Compound, Space group, Case, measured, Theory, V/N [Å^3/atom]
moissanite-6H (SiC), -, started as P63mc, "volume = 10.36 Å³/atom (6-layer polytype, diffraction)", DFT-PBEsol, 10.3
ordered In0.4Ga0.4Al0.2P, "R3m, #160", -2.4% biaxial strain in the (0001) plane, -, DFT-PBEsol, 21.5
CuHgSBr, "Pmma, #51", -, volume = 23.77 Å³/atom (diffraction), PET-MAD-S 1.6 (machine-learned potential), 24.2
Pb2ZrSnO6, "I4mm, #107", -, -, DFT-PBEsol, 14.1
ordered Hf0.5Ti0.5MoC2, "C2/m, #12", -1% uniaxial strain along [010], -, DFT (r2SCAN), 10.7
Ruddlesden-Popper Sr2TiO4, "I4/mmm, #139", +0.75% biaxial strain in the (100) plane, unstrained Sr2TiO4 (I4/mmm): volume = 13.58 Å³/atom (diffraction), PET-MAD-S 1.6+D3(BJ) (machine-learned potential), 13.6
SnSi7, R3, -, -, PET-OMAD-S (machine-learned potential), 19.1
TiN, -, +2% biaxial strain in the (001) plane, unstrained TiN (Fm-3m): volume = 9.51 Å³/atom (diffraction), MEAM (force field), 9.8
AuGe2, Fm-3m, -, -, LAK, 21.5
HfTaTi2Si4, "Pmmm, #47", -, -, DFT-PBE, 15.7
PbAl2TiO6, I-42m, at 15 GPa, -, MACE-MPA-0 (machine-learned potential), 9.7
ordered CdSe0.5S0.5, "P-4m2, #115", +1.5% biaxial strain in the (001) plane, -, DFT-PBE, 27.9
dhcp Al, -, -, Al (Fm-3m): volume = 16.41 Å³/atom (diffraction), DFT-PBEsol, 16.3
Ga3PAs2, "P3m1, #156", -, -, DFT (r2SCAN), 21.9
CaCd2S3, "Cmmm, #65", -, -, AM05, 23.8
Sn2HfGeSb4, "Cm, #8", -, -, DFT (r2SCAN), 35.8
L12 ScIr3, Pm-3m, -, -, DFT (r2SCAN), 15.1
Hf3W3Zr2C4, P3m1, +2.4% biaxial strain in the (0001) plane, -, DFT-PBEsol, 15.0
RuAl2, "I4/mmm, #139", -, -, DFT (LDA), 13.4
Ge2SiN4, Cc, at 8 GPa, -, DFT-PBEsol, 10.4
ordered Ga0.5Al0.5As, "Cm, #8", -, -, DFT (LDA), 22.3
ZrN, "P6_3/mmc, #194", -, ZrN (Fm-3m): volume = 11.99 Å³/atom (diffraction), AM05, 11.8
cubic perovskite PbTiO3, -, at 5 GPa, "PbTiO3 (P4mm) at ambient pressure: volume = 12.68 Å³/atom (298 K, diffraction)", CHGNet 0.3.0 (machine-learned potential), 12.2
AuAsP2O7, "C2, #5", -, -, SevenNet-l3i5+D3(BJ) (machine-learned potential), 13.2